SevenNet-0 (machine-learned potential) predicts that HfNb₃C₄ [Pm3̄m, no. 221] has a formation energy from the elements of -0.67 eV/atom.
Experiment gives Sr2GaNbO6 (I4/m) a band gap of 3.8 eV (powder, diffuse reflectance). PBE0 predicts that Sr₂GaNbO₆ [I4/m, no. 87] has a theoretical band-gap energy of 5.73 eV.